HSE06@PBE predicts that Mg2SSe [P3m1] (at 6 GPa) has a theoretical minimum vertical band gap of 4.157 eV. DFT (PBEsol) gives PbCaTi$_2$O$_6$ (lead calcium titanium oxide) [I$\bar{4}$2m, no. 121] a frequency of the lowest Γ-point optical mode (negative values denote imaginary frequencies) of -104.0 cm-1. DFT-LDA gives Sn$_6$C$_5$Ge [P3m1, no. 156] (remark: doubtful: it includes the strain energy of another functional's geometry) an enthalpy of formation of 0.79 eV/atom. DFT (PBEsol) predicts that Ta$_4$CrC$_5$ (tantalum chromium carbide) [R$\bar{3}$m, no. 166] ((10$\bar{1}$0) in-plane biaxial strain of -0.5%) has a volume of 10.4 Å³/atom. DFT (PBE) predicts that Ge3Sb4 [P63/m] has a frequency of the lowest Γ-point optical mode (negative values denote imaginary frequencies) of -49.31 cm-1. rev-vdW-DF2 gives WMoSeTe$_3$ [P3m1, no. 156] ((0001) in-plane biaxial strain of -1%) a theoretical bandgap of 0.66 eV. Measurements on LaCo2Si2 (I4/mmm) find a volume of 16.27 Å³/atom (diffraction). PET-OMat-S (machine-learned potential) predicts that ThCr2Si2-type LaCo2Si2 [I4/mmm] has a volume of 16.1 Å³/atom. PET-OMat-S (machine-learned potential) predicts that Ni2PdIrSi4 [Pm, No. 6] (remark: without LO-TO splitting) has a highest phonon wavenumber at q = 0 (without LO–TO splitting) of 399 cm-1. rVV10 predicts that trigonal GST-147 ((0001) in-plane biaxial strain of +1%) has an ε$_⊥$ (normal to the (0001) plane) of -1.063 %. DFT (PBEsol) gives intermetallic TiNbCu$_3$ [I4mm, no. 107] (sheared by +1.5% between the [110] and [001] axes) a magnetization M of 0.04 μB/atom. DFT (PBE) predicts that SnCO$_4$ [I$\bar{4}$, no. 82] ((001) in-plane biaxial strain of +1.2%) has a ΔE vs. the undeformed cell of 0.363 meV/atom and a half-trace of the in-plane stress tensor (compression negative) of 0.476 GPa. DFT (PBEsol) gives HfRuMoN$_3$ (hafnium ruthenium molybdenum nitride) [I4mm, no. 107] a volume of 10.6 Å³/atom. PET-OMAD-S (machine-learned potential) gives a two-dimensional structure of ZrSnSe$_3$Te (remark: without LO-TO splitting) a highest phonon wavenumber at q = 0 (without LO–TO splitting) of 248 cm-1. SevenNet-l3i5 (machine-learned potential) predicts that ZrW$_2$HfSi$_4$ (zirconium tungsten hafnium silicide) [Pm, no. 6] (remark: doubtful: it relaxed to a cell whose proportions differ from the given one's by over 8%) has an enthalpy of formation of -0.45 eV/atom. HSE06@PBE predicts that ordered Sn$_{0.5}$Si$_{0.5}$Se$_2$ [Fmm2, no. 42] has a theoretical bandgap of 1.81 eV. DFT (PBEsol) predicts that SnSi$_{11}$ (tin silicide) [P3m1, no. 156] ((0001) in-plane biaxial strain of -2.25%) has a volume of 20.3 Å³/atom. DFT (PBE) predicts that a two-dimensional structure of PbBrI has a frequency of the lowest Γ-point optical mode (negative values denote imaginary frequencies) of 54.33 cm-1. DFT (PBE) predicts that NaFeF$_3$ (sodium iron trifluoride) [Cmcm, no. 63] (+1.5% biaxial strain in (010), no Poisson relaxation) has an average nearest-neighbor distance ⟨d$_{NN}$⟩ of 2.155 Å, a minimum distance from Na to its nearest neighbors of 2.349 Å and a longest Na–neighbour distance in the first coordination sphere of 2.635 Å. GFN1-xTB (tight binding) gives TiS$_2$ (titanium(IV) sulfide) [P$\bar{3}$m1, no. 164] ((0001) in-plane biaxial strain of -1.5%) (remark: doubtful: it relaxed to a cell whose proportions differ from the given one's by over 8%) a frequency of the lowest Γ-point optical mode (negative values denote imaginary frequencies) of 230.8 cm-1. LDA (VWN) predicts that EuCo2Si2 [I4/mmm] (-3% biaxial strain in the (001) plane, other dimensions held) (remark: doubtful) has a near-Fermi-level density of states (DOS, window half-width ≈ 0.2 eV) of 0.853 states/eV per atom and a spin polarisation in the vicinity of the Fermi level of 42.88 %. HSE06 hybrid DFT predicts that a sheet of MoS2 (+1.5% uniaxial strain in its plane, at right angles to a shortest lattice vector) has a conduction band minimum below the vacuum level of 4.36 eV. DFT (PBEsol) predicts that intermetallic YCr$_5$Fe$_7$ [Imm2, no. 44] (+2% biaxial strain in (001), no Poisson relaxation) has a magnetization M of 0.59 μB/atom. Measurements on unstrained BN (hexagonal, AA' stacking, P63/mmc) find a highest zone-centre phonon of 1367 cm⁻¹ (infrared spectroscopy). DFT (PBEsol) predicts that w-boron nitride (+2% uniaxial strain parallel to [11$\bar{2}$0]) (remark: without LO-TO splitting) has a highest phonon wavenumber at q = 0 (without LO–TO splitting) of 1107 cm-1. r2SCAN meta-GGA predicts that Hf$_2$Ti$_2$CN$_3$ [R3m, no. 160] has a volume of 10.8 Å³/atom. DFT (PBE) gives hP12-WB2 [P63/mmc] (remark: doubtful: it includes the strain energy of another functional's geometry) an enthalpy of formation of -0.33 eV/atom. In the lab, Cd3P2 (Pn-3m) shows a volume of 22.25 Å³/atom (diffraction). PET-OMat-S (machine-learned potential) gives Cd$_3$P$_2$ (cadmium phosphide) [Pn$\bar{3}$m, no. 224] a volume of 24.7 Å³/atom. DFT (PBE) predicts that SnMoO4F2 [Pmmm] (at 2 GPa) has a lattice parameter a of 3.829 Å, a b of 4.114 Å, a lattice parameter c of 7.807 Å, a crystal density of 4.275 g cm⁻³ and an average nearest-neighbor distance ⟨d$_{NN}$⟩ of 1.911 Å. DFT (PBE) predicts that Ti$_3$SiO$_8$ [C2/m, no. 12] ((001) in-plane biaxial strain of -0.8%) has a m$_e$* of 0.94 m_e. MACE-MPA-0 (machine-learned potential) gives Sr2HfRuO6 [C2/m, No. 12] (+1% biaxial strain in (100), no Poisson relaxation) a ΔE vs. the undeformed cell of 3.119 meV/atom and a half-trace of the in-plane stress tensor (compression negative) of 3.687 GPa. PBE+U gives LiDyCrO$_4$ (lithium dysprosium chromium oxide) [Pmmn, no. 59] a volume of 11.3 Å³/atom. r2SCAN meta-GGA predicts that a two-dimensional structure of CuNiO$_4$ (copper nickel oxide) has a near-Fermi-level density of states (DOS, window half-width ≈ 0.2 eV) of 0.326 states/eV per atom, a spin polarisation in the vicinity of the Fermi level of 98.52 % and a maximum atom-resolved spin moment of 0.446 Bohr magnetons. PBE+D4 predicts that Sr$_2$CaF$_6$ (strontium calcium fluoride) [Immm, no. 71] has a theoretical bandgap of 7.09 eV.